First-principles data

- MgZnGa4O8 in Amm2, at the lattice parameters of MgZnAl4O8: HSE calculated smallest direct gap 5.252 eV, median energy of the optical transitions 13.25 eV; vs observed: unstrained Zn0.5Mg0.5Ga2O4 (alloy, spinel, Fd-3m): band gap = 4.75 eV (single crystal)
- C2H18CdN2O12S2 in P-1, +1.6% biaxial strain in the (001) plane: r²SCAN calculated smallest direct gap 5.449 eV
- TiSn3S8 in P3m1: r²SCAN calculated smallest direct gap 0.880 eV
- Cs2LiRhF6 in P-3m1: GGA-PBEsol calculated smallest direct gap 2.212 eV
- CO2 in Pbcn: r²SCAN calculated smallest direct gap 7.241 eV
- 2H-CuAlO2 in P63/mmc, (10-10) in-plane biaxial strain of +1%: SCAN+rVV10 calculated smallest direct gap 2.789 eV
- Bi2Sb4SeTe8 in Cm, (001) in-plane biaxial strain of +2.4%: HSE06+D3 calculated smallest direct gap 0.480 eV, energy relative to the unstrained cell 8.253 meV/atom, mean in-plane stress, positive in tension 1.663 GPa
- ordered Mg0.8Zn0.2S in R3m: evGW0@r²SCAN calculated smallest direct gap 4.681 eV
- NbI5 in P-1, 2 GPa: HSE12 calculated smallest direct gap 1.413 eV
- C18H24N2O4 in P-1, at 2 GPa: PBEsol+D3(BJ) calculated smallest direct gap 1.026 eV
- defect chalcopyrite HgGa2Se4 in I-4, +3% uniaxial strain along [001]: HSE06@PBE calculated smallest direct gap 1.745 eV; vs observed: unstrained HgGa2Se4 (thiogallate, I-4): smallest direct gap = 1.95 eV (300 K, optical)
- LaLiF4 in P4/mmm: HSE calculated smallest direct gap 9.107 eV
- double perovskite Ca3WO6, (100) in-plane biaxial strain of +1.5%: optB88-vdW calculated smallest direct gap 3.421 eV
- ordered In0.2Al0.8N in Imm2: N12 calculated smallest direct gap 2.317 eV; vs observed: In0.2Al0.8N (alloy, P63mc): band gap = 4.44 eV (film, in the basal plane, 300 K, spectroscopic ellipsometry)
- SiSeS in P-4m2: r²SCAN+D3(BJ) calculated smallest direct gap 1.274 eV
- ZrPtSSe3 in Pm: RS-DDH calculated smallest direct gap 0.969 eV
- BeTe in F-43m, uniaxially strained by -2.4% along [110]: WC calculated smallest direct gap 3.343 eV; vs observed: unstrained BeTe (F-43m): smallest direct gap = 4.1 eV (298 K)
- PtZrSe3Te in Pm: HSE (remark: doubtful) calculated smallest direct gap 0.370 eV
- Mg3P2 in C2/m, (001) in-plane biaxial strain of -2.4%: HSE calculated smallest direct gap 2.583 eV, energy relative to the unstrained cell 10.06 meV/atom, mean in-plane stress, positive in tension -3.498 GPa; vs observed: unstrained Mg3P2 (Ia-3): band gap = 1.6 eV (approximate value)
- Hf3TiO8 in Pmmm, at 1.5 GPa: HSE calculated smallest direct gap 3.184 eV
- NaCuCdS2 in P3m1, 3 GPa: r²SCAN+rVV10 calculated smallest direct gap 0.611 eV
- CsH5P2O8 in P-1: HSE calculated smallest direct gap 7.698 eV
- TeSeO4 in Ima2, (100) in-plane biaxial strain of -4.5%: HSE calculated smallest direct gap 3.999 eV
- C3H3BrN2O3 in P21/m: DFT-LDA calculated smallest direct gap 3.133 eV
- BaTi2O5 in Pnma, (100) in-plane biaxial strain of +0.75%: B3PW91 calculated smallest direct gap 4.924 eV
- Cd2SiO4 in I4/mmm, at the lattice parameters of Ca2SiO4: B3LYP calculated smallest direct gap 3.905 eV
- C6H3F3 in C2/c: MN12-SX calculated smallest direct gap 5.739 eV
- In3VO4 in Imm2: r²SCANh calculated smallest direct gap 1.701 eV
- ordered Hf0.5Zr0.5Se2 in P2/m: vdW-DF-C09 calculated smallest direct gap 0.617 eV
- KNCO in R3m: DD-RSH-CAM calculated smallest direct gap 9.246 eV
- NaAgGaBO4 in I-4: HSE calculated smallest direct gap 4.044 eV
- Sb2Se2Te in R-3m, at 1 GPa: TPSSh calculated smallest direct gap 0.761 eV